First-principles data

compound	symmetry	case	theory	remark	result	observed
Zr2Cu2GeSiSb2	P-4m2	on the lattice of Zr2Cu2GeSiAs2	HSE06	-	calculated band gap 0.0 eV	-
Pd7Cu	Fm-3m, No. 225	-	vdW-DF3-opt1	-	density of states within about 0.2 eV of the Fermi level 1.513 states/eV per atom; shear modulus (Hill average) 54.80 GPa; Young's modulus (Hill average) 150.3 GPa; elastic constant C11 237.5 GPa; elastic constant C12 173.3 GPa; elastic constant C44 78.40 GPa	-
Pt4Ge4TeS3	R3, No. 146	-	GW (G0W0 from r²SCAN)	-	calculated band gap 1.2 eV	-
B7NSb6	I-4m2, No. 119	-	PET-OMat-S (machine-learned potential)	without LO-TO splitting	top optical phonon 688 cm⁻¹	-
TiFeCoSi	F-43m, No. 216	(001) plane strained biaxially by +0.75%	MS-B86bl	-	volume 12 Å³ per atom	-
SrIr2O6	P-31m, No. 162	-	r2SCAN	-	density 7.441 g/cm³; mean distance to the nearest neighbour 2.030 Å; lattice constant a 5.306 Å; lattice constant c 5.200 Å; mean distance from the Sr site to its 6 nearest neighbours 2.534 Å	-
CsKSe	P4/nmm	-	r2SCAN	-	hole mass (harmonic mean over directions) 1.741 m_e	-
ScNiCuAl	F-43m	-	PBEsol	-	bulk modulus 131 GPa	-
RuAlCl6	R-3m	-1% uniaxial strain along [0001]	r2SCAN	not the ground state; doubtful: the run may have ended in a false, metastable or unconverged electronic or spin state	calculated band gap 0.0 eV	-
HfPdNiAl	P63mc, No. 186	-	PBEsol	-	volume 15 Å³ per atom	-
WMoGeSi3	P4/mmm, No. 123	-	MS-B86bl	-	energy of formation -0.3 eV per atom	-
MoAg2Cu	I4/mmm, No. 139	-	LDA	-	energy of formation 0.6 eV per atom	-
KTlLi3I5	Cm, No. 8	-	HSE06	-	energy of formation -1.3 eV per atom	-
Ba3Sr3O2S4	Cm	-	Hartree-Fock	-	volume 29 Å³ per atom	-
CrTiSi2C4	P3m1, No. 156	-	r2SCAN	-	density of states within about 0.2 eV of the Fermi level 0.105 states/eV per atom; spin polarisation near the Fermi level 90.94 %; largest spin moment on one atom 1.871 μB	-
ZrSi3C4	P-4m2, No. 115	-	TASK	-	calculated band gap 1.0 eV	-
Ba2V3O9	P21	+1% biaxial strain in the (001) plane	BEEF-vdW	-	net moment 0.1 μB per atom	-
ScRhCuSi2	I-4m2	-	HSE12	-	calculated band gap 0.0 eV	-
RhPdZnAl	P4mm, No. 99	at 3 GPa	r2SCAN	-	lowest optical phonon at the zone centre (negative if imaginary) 128.9 cm⁻¹	-
Pb3CdSnS5	R3m, No. 160	-	HSE06	-	calculated smallest direct gap 0.769 eV	-
ScAgTe2	R3m, No. 160	-	BEEF-vdW	-	calculated smallest direct gap 1.043 eV	-
Si2CGe	P63mc	-	PET-MAD-S 1.6 (machine-learned potential)	-	volume 15 Å³ per atom	-
ZrPd2O6	P-31m, No. 162	[1-100] axis strained uniaxially by +0.5%	r2SCAN	-	volume 11 Å³ per atom	-
fcc calcium	Fm-3m, No. 225	-	r2SCAN	-	lattice constant a 5.575 Å; density 1.537 g/cm³; mean distance to the nearest neighbour 3.942 Å; shortest distance from Ca to another atom 3.942 Å	a = 5.56 Å (α, fcc, 298 K), density 1.55 g/cm³ (fc cubic, 293 K)
TiTaPdAl3	Amm2, No. 38	-	r2SCAN	-	electron-phonon coupling constant λ 0.319; electrons' mean free path at 300 K 8.939 nm	-
Si3GeCl8	Pm	-	r²SCAN+D3(BJ)	-	mean electron mass 0.41 electron masses	-
CsCoS2	Immm, No. 71	-	r2SCAN	-	lattice constant a 5.368 Å; lattice constant b 7.217 Å; lattice constant c 12.15 Å; density 3.613 g/cm³; mean distance to the nearest neighbour 2.540 Å; mean distance from Co to its 4 nearest neighbours 2.220 Å	-
GaAl3Sb3As	Pmm2, No. 25	(100) plane strained biaxially by +1.5%	HSE06	-	lowest optical phonon at the zone centre (negative if imaginary) 66.21 cm⁻¹	-
InVO4 (indium vanadate)	Pnc2, No. 30	-	mBEEF	-	volume 12 Å³ per atom	InVO4 (Cmcm): volume 13.53 Å³/atom (diffraction)
BaCuTe2	I-4m2, No. 119	-	PBEsol	-	elastic Debye temperature 198.6 K	-
Au2BrI	P42cm, No. 101	-	rVV10	without LO-TO splitting	top optical phonon 210 cm⁻¹	-
Lu2BiSbO6	R3	-1% biaxial strain in the (0001) plane	PBEsol+D3	-	calculated band gap 2.7 eV	-